First-principles data

crystal & space group & case & functional & remark & result & experiment \\
\hline
Al2TeSe & - & As_Te defect in a sheet, 1 in 9 & HSE06 hybrid DFT & - & theoretical largest Eg near the Fermi energy 1.232 eV; theoretical ε(lowest unoccupied) − ε(highest occupied) 0.912 eV; net spin magnetisation per cell 1 μ_B; largest on-site spin moment 0.289 μ_B & - \\
TiTaGe2Si2 & C2 & (100) surface, 4.3 Å film & DFT (PBEsol) & - & E_vac − EF 4.4 eV & - \\
ScAlN2 & P3m1 & (11-20) surface, 10.0 Å film & DFT (PBE) & - & γ_surf 1.4 J/m² & - \\
BaAg2GeSe4 & #23 & - & MACE-MPA-0 (machine-learned potential) & - & Voigt–Reuss–Hill shear modulus 12.95 GPa; VRH-averaged elastic modulus E 33.89 GPa; νH 0.309; polycrystalline P-wave velocity 2.895 km/s; vt (polycrystal) 1.522 km/s; Debye temperature from elastic constants 167.8 K & - \\
BiSbSeTe2 & #12 & 2D form, 1 layer & PBEsol+D3(BJ) & - & electron affinity 4.3 eV & - \\
Ga6P2AsSb3 & Pm & neutral As-on-P antisite (site 1 of 2), 24-atom cell & DFT (PBEsol) & - & theoretical ε(lowest unoccupied) − ε(highest occupied) 0.000 eV & - \\
B2 MgSc & - & (110) surface plane, 7.6 Å film & DFT (PBEsol) & - & density of states at the Fermi level 1.386 states/eV per atom & - \\
BiSi2NbO8 & #119 & (100) surface plane, 10.3 Å film & MACE-MPA-0+D3(BJ) (machine-learned potential) & - & γ_surf 0.7 J/m² & - \\
rock-salt InN & #225 & (001) surface plane, 13.9 Å film & MS2 & doubtful: it includes the strain energy of another functional's geometry & γ_surf 1.0 J/m² & - \\
cubic SrTiO3 & #221 & neutral H_i defect, 40-atom cell, from the pure elements & DFT (PBE) & - & defect formation energy 3.4 eV & - \\
ZrWGe2Si2 & #38 & (010) surface plane, 9.5 Å film & r²SCAN+D3(BJ) & - & E_vac − EF 3.9 eV & - \\
4H-Ag & #194 & (0001) surface plane, 7.0 Å film & DFT (PBEsol) & - & γ_surf 1.0 J/m² & Ag (Fm-3m): mean surface energy = 1.14 J/m² (crystal-vapour) \\
MgP2SnS6 & - & Si_P defect in a sheet, 1 in 6 & r2SCAN meta-GGA & - & net spin magnetisation per cell 1 μ_B; largest on-site spin moment 0.064 μ_B & - \\
AlBN2 & #156 & neutral V_Al defect, under -1% of biaxial strain in the (0001) plane, 36-atom cell & DFT-LDA & - & net spin magnetisation per cell 1.074 μ_B; largest on-site spin moment 0.306 μ_B & - \\
WMo3O12 & #6 & N_O defect (site 10 of 12), 4.17% N & rVV10 & - & cell length a 3.929 Å; b lattice parameter 3.736 Å; cell parameter along the c axis 14.12 Å; average nearest-neighbor distance at the doped site 1.821 Å; ΔV_atom/V_atom 0.490 % & - \\
CdI2-type HfS2 & - & - & HSE06@PBE & - & theoretical energy gap 1.7 eV & band gap = 1.9 eV \\
Sn4Se3S5 & #8 & 2D form, 2 layers & HSE06 hybrid DFT & - & theoretical minimum direct band gap 1.724 eV & bulk SnS1.25Se0.75 (alloy, P-3m1): optical gap = 1.71 eV (300 K, piezoreflectance) \\
zinc-blende AlN & - & (110) surface plane, 15.5 Å film & HSE06@PBE & - & theoretical energy gap 4.1 eV & bulk AlN (zincblende, F-43m): band gap = 5.4 eV (0 K) \\
CaNi2O4 & I41/a & - & r2SCAN meta-GGA & - & atomic volume 11 Å3/atom & - \\
wurtzite AlP & P63mc & Pb substituting for Al, 1 in 18 & vdW-DF & doubtful & net spin magnetisation per cell 0.499 μ_B; largest on-site spin moment 0.063 μ_B & - \\
CuPt-ordered InGaAs2 & #160 & (11-20) surface plane, 4.2 Å film & MS2 & - & ionization potential 5.3 eV & - \\
Cd3ZnSeTe3 & R3m & neutral Te-on-Zn antisite, 32-atom cell, from the pure elements & DFT (PBEsol) & - & defect formation energy 2.2 eV & - \\
Sr2MnO4 & #139 & neutral V_Mn defect, 28-atom cell & PW91 & doubtful & net spin magnetisation per cell 0.273 μ_B; largest on-site spin moment 2.316 μ_B & - \\
WSnO4 & #65 & (100) surface plane, 13.6 Å film & DFT (PBEsol) & - & E_vac − EF 6.2 eV & - \\
TiSi2O6 & #15 & (001) surface plane, 5.0 Å film & DFT (PBEsol) & - & ionization potential 7.2 eV & - \\
LaS & #139 & - & DFT (PBE) & - & atomic volume 26 Å3/atom & LaS (Fm-3m): volume = 25.08 Å³/atom (diffraction) \\
SnSi3O8 & #47 & Al_Si defect (site 1 of 3), 1 in 9 & DFT-LDA & doubtful: it includes the strain energy of another functional's geometry & substitution energy 0.9 eV & - \\
CoNiSi4 & #123 & In_Si defect, under -1% of biaxial strain in the (001) plane, 1 in 16 & DFT (PBEsol) & - & density of states within about 0.4 eV of the Fermi energy 0.220 states/eV per atom & - \\
GaBSb2 & #156 & (11-20) surface plane, 7.9 Å film & optB88-vdW & - & theoretical energy gap 0.5 eV & - \\
MoN & #194 & - & DFT (PBEsol) & - & density of states within about 0.2 eV of the Fermi energy 0.395 states/eV per atom & - \\
PdPt2SeS5 & - & 2D form & r2SCAN meta-GGA & - & theoretical energy gap 1.6 eV & - \\
NbSnS3Se & #156 & Cl_S defect (site 1 of 3), 8.33% Cl & PBE+D3(BJ) & doubtful & density of states within about 0.4 eV of the Fermi energy 0.359 states/eV per atom & - \\